DFT results

Crystal, Symmetry, Functional, Result, observed
CaGa2P2, P2/m, r2SCAN meta-GGA, net magnetization 0.00 μB/atom, -
AlN8Zr6, No. 225, r2SCAN meta-GGA, difference in reflectivity between polarization directions at a wavelength of 633 nm 0 points; imaginary part of the interband dielectric function averaged over 800–2500 nm 0.4; ⟨σ_abs⟩/V over the 700–1350 nm band for a small sphere in H₂O 33.5 μm² per μm³; ⟨σ_abs⟩/V over the 400–700 nm band for a small sphere in H₂O 10.9 μm² per μm³, -
tetragonal barium titanate, -, r2SCAN meta-GGA, mean atomic volume 13.0 Å³ per atom, volume 12.86 Å³/atom (diffraction)
AsCsSe4Sr, No. 4, Boltzmann equation in r²SCAN+rVV10, "off-diagonal share of the phonon thermal conductivity at 300 K (r2SCAN including dispersion interactions) 25 %; r2SCAN Boltzmann-transport lattice thermal conductivity anisotropy (highest/lowest direction) at 300 K 1.68; lowest directional κL at 300 K (r2SCAN, phonon BTE) 0.38 W/(m K); mean fractional phonon linewidth ⟨Γ/ω⟩ at T = 300 K from vdW-corrected r²SCAN 4.2 %; Tr(κL)/3 at 300 K from DFT (r2SCAN) and the Boltzmann transport equation 0.49 W/(m K)", -
MgRh2Se4, No. 227, r²SCAN+rVV10, ρ 6.12 g cm⁻³; energy relative to the most stable decomposition products 54 meV/atom; cohesive energy of the solid 4.21 eV atom⁻¹, -
H3Hf3N, No. 160, r2SCAN meta-GGA, formation energy per atom -0.94 eV atom⁻¹, -
Nb2O12Sr2ThW, No. 15, r2SCAN meta-GGA, ρ 6.39 g cm⁻³; energy relative to the most stable decomposition products 28 meV/atom; cohesive energy of the solid 6.78 eV atom⁻¹, -
Cs2ZnTe2, Ibam, r²SCAN+rVV10, net magnetization 0.00 μB/atom, -